DFT results

BaLaAlO4 in P212121; HSE06 hybrid DFT; calculated direct gap E_g^dir 6.12 eV
AgZn2AlTe4 in I-42m; HSE06 hybrid DFT; calculated direct gap E_g^dir 1.98 eV; density 5.39 g/cm^3; decomposition energy ΔE_d (compound minus competing phases) 5 meV atom⁻¹
HfZr3O8 in I-42m; HSE06 hybrid DFT; calculated direct gap E_g^dir 5.88 eV; calculated electronic band gap E_g with SOC included 5.83 eV
Ba2InSbSe5 in Cmc2_1, orthorhombic; HSE06 hybrid DFT; calculated direct gap E_g^dir 2.03 eV
Al4Sb3P in I-42m; r2SCAN+rVV10; calculated direct gap E_g^dir 1.34 eV
Ag3AsSe4 in Pmn2_1, orthorhombic; r2SCAN meta-GGA; calculated direct gap E_g^dir 0.35 eV
SnS2 in Fd-3m, cubic; HSE06 hybrid DFT; calculated direct gap E_g^dir 2.16 eV; calculated electronic band gap E_g with SOC included 2.01 eV [expt.: SnS2 (CdI2 type (C6), P-3m1): smallest direct gap = 2.88 eV (direct transition, optical absorption); SnS2 (hexagonal, P-3m1): band gap = 2.3 eV]
Mg4GeSi in R-3m; HSE06 hybrid DFT; calculated direct gap E_g^dir 1.32 eV
GeSbS in C2/m, monoclinic; rev-vdW-DF2; calculated direct gap E_g^dir 0.63 eV
Y4Ga4O11 in P1, triclinic; HSE06 hybrid DFT; calculated direct gap E_g^dir 3.07 eV; calculated electronic band gap E_g with SOC included 2.74 eV
ScIn3S6 in I4_1/amd, tetragonal; HSE06 hybrid DFT; calculated direct gap E_g^dir 1.86 eV
Tl2Cd2TeO6 in C2/m, monoclinic; HSE06 hybrid DFT; calculated direct gap E_g^dir 2.69 eV; calculated electronic band gap E_g with SOC included 2.17 eV; density 7.73 g/cm^3; decomposition energy ΔE_d (compound minus competing phases) 37 meV atom⁻¹
teepleite (Na2[B(OH)4]Cl); HSE06 hybrid DFT; calculated direct gap E_g^dir 6.79 eV
CuGaTeS in Cc, monoclinic; HSE06 hybrid DFT; calculated direct gap E_g^dir 1.63 eV; calculated electronic band gap E_g with SOC included 1.55 eV
Sr3As4 in Fdd2; HSE06 hybrid DFT; calculated direct gap E_g^dir 1.40 eV
HgCd2Se3 in Cc; HSE06 hybrid DFT; calculated direct gap E_g^dir 0.93 eV
LaSbS3 in P2_1/c, monoclinic; HSE06 hybrid DFT; calculated direct gap E_g^dir 2.51 eV
Al2WO6 in P-31m, trigonal; HSE06 hybrid DFT; calculated direct gap E_g^dir 4.36 eV; calculated electronic band gap E_g with SOC included 3.81 eV; density 6.67 g/cm^3; decomposition energy ΔE_d (compound minus competing phases) 71 meV atom⁻¹
phe-BeP2N4; HSE06 hybrid DFT; calculated direct gap E_g^dir 5.91 eV; density 3.27 g/cm^3; decomposition energy ΔE_d (compound minus competing phases) -102 meV atom⁻¹
DyAgTe2 in P-421m; HSEsol (remark: 4f levels left out); calculated direct gap E_g^dir 1.47 eV
PbBiO2I in I4mm, tetragonal; HSE06+D3; calculated direct gap E_g^dir 3.05 eV; calculated electronic band gap E_g with SOC included 2.10 eV; density 9.00 g/cm^3; decomposition energy ΔE_d (compound minus competing phases) 15 meV atom⁻¹ [expt.: PbBiO2I (alloy, I4/mmm): band gap = 2.2 eV (absorption edge in diffuse reflectance at ambient pressure)]
Te2O5 in P2_1, monoclinic; HSE06 hybrid DFT; calculated direct gap E_g^dir 3.37 eV; calculated electronic band gap E_g with SOC included 3.16 eV
LiGaS2 in Pna21; HSE06 hybrid DFT; calculated direct gap E_g^dir 4.23 eV; density 2.90 g/cm^3; decomposition energy ΔE_d (compound minus competing phases) -107 meV atom⁻¹ [expt.: band gap = 4.15 eV (orthorhombic Pna21, single crystal, optical absorption), density = 2.94 g/cm³ (calculated X-ray density)]
reidite (ZrSiO4); HSE06 hybrid DFT; calculated direct gap E_g^dir 6.08 eV; calculated electronic band gap E_g with SOC included 5.97 eV [expt.: ZrSiO4 (I41/amd): band gap = 7.1 eV (estimate from synchrotron-excited luminescence spectra)]
Mg2C3 in Pnnm, orthorhombic; HSE06 hybrid DFT; calculated direct gap E_g^dir 3.54 eV; density 2.24 g/cm^3; decomposition energy ΔE_d (compound minus competing phases) 162 meV atom⁻¹ [expt.: density = 2.204 g/cm³ (X-ray)]
Y2Ge2O7 in P4_32_12, tetragonal; HSEsol; calculated direct gap E_g^dir 5.91 eV; density 5.14 g/cm^3; decomposition energy ΔE_d (compound minus competing phases) 24 meV atom⁻¹
AgGaOS in P2_1/c, monoclinic; HSE06 hybrid DFT; calculated direct gap E_g^dir 1.81 eV; density 5.00 g/cm^3; decomposition energy ΔE_d (compound minus competing phases) 93 meV atom⁻¹
SrY2Se4 in Pnma, orthorhombic; r2SCAN meta-GGA; calculated direct gap E_g^dir 1.86 eV
HfSiTe3 in Pnma; HSE06 hybrid DFT; calculated direct gap E_g^dir 0.40 eV
beta-Y2Si2O7 in C2/m; HSE06 hybrid DFT; calculated direct gap E_g^dir 6.59 eV; calculated electronic band gap E_g with SOC included 6.59 eV
Mg(OH)Cl in P6_3mc, hexagonal; HSE06+D3; calculated direct gap E_g^dir 6.03 eV; density 2.60 g/cm^3; decomposition energy ΔE_d (compound minus competing phases) 24 meV atom⁻¹
PtO in P42/mmc; HSE06 hybrid DFT; calculated direct gap E_g^dir 1.03 eV